DFT results

At the HSE06 level, CsSm2Ag3Te5 (space group Cmcm) (remark: 4f levels left out) shows a computed least direct gap of 1.72 eV, a computed band gap with spin-orbit coupling of 1.37 eV and a computed least direct gap with spin-orbit coupling of 1.53 eV.
According to HSE06, C12H10N4 (space group P21/c) has a computed least direct gap of 3.52 eV and a computed band gap with spin-orbit coupling of 3.41 eV.
According to HSE06, NaAg2IrCl6 (space group R-3) has a computed least direct gap of 3.49 eV, a computed band gap with spin-orbit coupling of 3.44 eV and a computed least direct gap with spin-orbit coupling of 3.44 eV.
According to HSE06, NaAg2AsS4 (space group I-42m) has a computed least direct gap of 2.25 eV and a computed band gap with spin-orbit coupling of 2.08 eV.
According to HSE06, LiAgRhF6 (space group P-31c) has a computed least direct gap of 0.56 eV.
At the HSE06 level, C13H10CrO5 (space group P-1) shows a computed least direct gap of 3.21 eV and a computed band gap with spin-orbit coupling of 3.19 eV.
At the HSE06 level, Cs2Li2SiO4 (space group P-1) shows a computed least direct gap of 5.68 eV and a computed band gap with spin-orbit coupling of 5.54 eV.
According to HSE06, Tl2HfBr4F2 (space group C2/m) has a computed least direct gap of 4.38 eV, a computed band gap with spin-orbit coupling of 4.11 eV and a computed least direct gap with spin-orbit coupling of 4.35 eV.
At the HSE06 level, CaNi(SO4)2 (space group C2/m) shows a computed least direct gap of 5.66 eV.
According to HSE06, Cu3MgMn4O12 (space group Im-3) has a computed least direct gap of 2.11 eV.
According to HSE06, LiCr5Se8 (space group Cm) has a computed least direct gap of 1.18 eV.
According to HSE06, Cs2AgBr2F2 (space group Cmce) has a computed least direct gap of 1.89 eV.
According to HSE06, Na4CrO4 (space group P-1) has a computed least direct gap of 3.41 eV.
According to HSE06, C13H12N2O4S2 (space group P-1) has a computed least direct gap of 2.94 eV and a computed band gap with spin-orbit coupling of 2.88 eV.
According to HSE06, Ni2In-type Rb2S (space group P63/mmc) has a computed least direct gap of 3.12 eV and a computed band gap with spin-orbit coupling of 3.12 eV.
According to HSE06, Ho4GaSbS9 (space group Aea2) (remark: 4f levels left out) has a computed least direct gap of 3.19 eV, a computed band gap with spin-orbit coupling of 3.08 eV and a computed least direct gap with spin-orbit coupling of 3.12 eV.
According to HSE06, SrLaCrO4 (space group I4mm) has a computed least direct gap of 3.89 eV.
At the HSE06 level, BiGa2IrO8 (space group Cmmm) shows a computed least direct gap of 1.76 eV.
According to HSE06, hexagonal K3Bi (space group P63/mmc) has a computed least direct gap of 0.54 eV, a computed band gap with spin-orbit coupling of 0.06 eV and a computed least direct gap with spin-orbit coupling of 0.06 eV.
According to r2SCAN, Hg2PdF6 (space group P42/mnm) has a computed least direct gap of 0.77 eV and a computed band gap with spin-orbit coupling of 0.71 eV.
According to HSE06, ZnAs2 (space group P21/c) has a computed least direct gap of 0.91 eV and a computed band gap with spin-orbit coupling of 0.90 eV. Experimentally, it has a band gap of 1.05 eV (monoclinic, exciton optical spectroscopy) and a band gap of 0.9 eV (298 K).
According to HSE06, K2TlGaO4 (space group I-4) has a computed least direct gap of 2.80 eV, a computed band gap with spin-orbit coupling of 2.81 eV and a computed least direct gap with spin-orbit coupling of 2.81 eV.
According to HSE06, BaTiO3 (space group P21/m) has a computed least direct gap of 5.41 eV and a computed band gap with spin-orbit coupling of 5.27 eV. Experimentally, BaTiO3 (tetragonal, P4mm) has a smallest direct gap of 3.13 eV (single crystal, 298 K, from k^2 extrapolation, optical absorption edge) and a band gap of 3.3 eV.
According to r2SCAN+rVV10, C26H26F6N8O6Si (space group P-1) has a computed least direct gap of 2.27 eV.
At the HSE06 level, Ba2Ga(OH)7 (space group C2/c) shows a computed least direct gap of 5.85 eV and a computed band gap with spin-orbit coupling of 5.85 eV.
According to HSE06, LiGdO2 (space group Pnma) has a computed least direct gap of 5.97 eV.
According to HSE06, C7H10N2O (space group Pca21) has a computed least direct gap of 3.96 eV and a computed band gap with spin-orbit coupling of 3.96 eV.
According to HSE06, C21H16OS (space group P-1) has a computed least direct gap of 3.51 eV and a computed band gap with spin-orbit coupling of 3.48 eV.
At the HSE06 level, PbMnPuO6 (space group P-31c) shows a computed least direct gap of 2.12 eV.
According to r2SCAN+rVV10, C20H14Cl2 (space group P21/c) has a computed least direct gap of 2.61 eV.
According to HSE06, HfNF (space group Pmmn) has a computed least direct gap of 3.47 eV, a computed band gap with spin-orbit coupling of 3.48 eV and a computed least direct gap with spin-orbit coupling of 3.48 eV.
According to HSE06, LiV3O6(TeO3)2 (space group P-1) has a computed least direct gap of 3.11 eV, a computed band gap with spin-orbit coupling of 3.11 eV and a computed least direct gap with spin-orbit coupling of 3.11 eV.